Computed values

| compound | symmetry | case | method | remark | V/N [Å3/atom] | experiment |
|---|---|---|---|---|---|---|
| Ru$_2$GaP | P4/mmm | - | PET-MAD-S 1.6 (machine-learned potential) | - | 12.9 | - |
| Zr$_2$CrIr | Cmmm | - | DFT (PBEsol) | doubtful: it relaxed to a cell whose proportions differ from the given one's by over 8% | 16.9 | - |
| SiC | P3m1 | -3% uniaxial strain along [11-20] | HISS | - | 9.9 | unstrained SiC (R3m): volume 10.33 Å³/atom (diffraction) |
| Cd$_4$SSe$_3$ | Pm | -1.6% (001) biaxial strain | DFT-LDA | - | 26.1 | - |
| MgNb$_2$O$_6$ | Amm2 | - | MACE-MPA-0 (machine-learned potential) | - | 17.7 | MgNb2O6 (Pbcn): volume 11.31 Å³/atom (diffraction) |
| CsNa$_4$CuO$_2$Se | P4/mmm | - | MACE-MPA-0 (machine-learned potential) | - | 23.9 | - |
| InGa$_5$As$_6$ | P31m | +1.5% [11$\bar{2}$0] uniaxial strain | GFN1-xTB (tight binding) | - | 24.3 | - |
| GaVO4 | Fd-3m | - | PET-MAD-S 1.6 (machine-learned potential) | - | 11.4 | - |